Calculated properties

compound; space group; experiment; method; mean atomic volume [Å^3/atom]
LaAgOS; P4/nmm; volume = 18.53 Å³/atom (diffraction); PBEsol; 18
W2MoS3Se3; Cm; -; PBE+D3(BJ); 19
PbCdS2; R-3m; -; PET-MAD-S 1.6 (machine-learned potential); 23
Hf3C2N; I4/mmm; -; PBEsol; 12
CdZn2S2Se; Imm2; -; PBEsol; 22
rock-salt PbTe; Fm-3m; volume = 29.18 Å³/atom (diffraction); PBEsol; 33
Al8PAs7; Cm; -; r²SCAN; 23
ordered Sn0.5Si2.5C; Cm; -; MACE-MPA-0 (machine-learned potential); 16
ZrPtS2Se2; Pm; -; rev-vdW-DF2; 22
Li3Cl2I; I4/mmm; -; PBEsol; 20
wurtzite GaSb; -; -; r²SCAN+D4; 28
Zr2MoW3N6; Cm; -; r²SCAN; 11